Calculated properties

formula, space group, case, experimental value, functional, remark, cell volume per atom [Å^3/atom]
S4 V5, I4/m, "ε_[001] = +1%, uniaxial", unstrained S4 V5 (I4/m): volume = 14.47 Å³/atom (diffraction), PET-OMAD-S (machine-learned potential), -, 13.7
lanthanum yttrium oxide, Imma, +2% (100) biaxial strain, -, r2SCAN meta-GGA, -, 15.8
C4H6N4O3Te2, P-1, -, -, r2SCAN+D3(BJ), -, 12.2
Ba1 Fe1 O6 Rh1, P312, -, -, BLYP, doubtful, 14.9
Hf3 Ru4 Zr1, Fmmm, -, -, PET-OMAD-S (machine-learned potential), -, 16.6
C4H7I2NTe2, Cc, -, -, HSE06 hybrid DFT, -, 19.0
Cl5 Rb2 Tl1, I4mm, -, -, DFT-LDA, -, 30.0
h-boron nitride, P6_3/mmc, -3% (0001) biaxial strain, unstrained BN (P63/mmc): volume = 9.04 Å³/atom (diffraction), r2SCAN+rVV10, -, 8.3
cubic double perovskite Ba2LuBiO6, -, -, -, r2SCAN meta-GGA, -, 15.6
CaV2O6, C2/m, +1.2% biaxial strain in the (001) plane, -, GGA-PBEsol, -, 14.8
Cu1 Sc3, Cmcm, -, -, PET-OMat-S (machine-learned potential), -, 21.2
Cu1 Ti1 Zr2, P4mm, -, -, PET-MAD-S 1.6 (machine-learned potential), -, 18.7
K3 O4 Rh1, I4/mmm, -, -, MACE-MPA-0 (machine-learned potential), -, 18.5
F1 Mg6 N1 Si1 Sn1, F-43m, "ε_[111] = -2.4%, uniaxial", -, vdW-DF3-opt1, -, 16.2
Lu2RuIr, Fm-3m, -, -, MACE-MPA-0 (machine-learned potential), -, 18.5
Ta1 V4 W5, P4/mmm, -, -, optPBE-vdW, -, 15.2
Co4 Ga1, I4/m, -3.6% (001) biaxial strain, -, DFT-LDA, -, 10.1
Au3 Ir1, Pm-3m, -, -, GGA-PBEsol, -, 16.4
Li1 Rh1 Se2, P-3m1, under an applied pressure of 4 GPa, -, GGA-PBEsol, -, 16.4
rhombohedral barium bismuthate, -, -, volume = 16.52 Å³/atom (diffraction), r2SCAN meta-GGA, -, 16.6
cation-ordered rock-salt lithium orthoniobate, -, -, "volume = 9.30 Å³/atom (295 K, diffraction)", SevenNet-0 (machine-learned potential), -, 9.7
AgMnSe2, R3m, -, -, SevenNet-l3i5 (machine-learned potential), -, 22.6
LiO, P63/mmc, started as wurtzite, -, SevenNet-l3i5 (machine-learned potential), -, 9.8
Be1 Cu2 Se4 Sn1, Aem2, -, -, r2SCAN meta-GGA, -, 21.8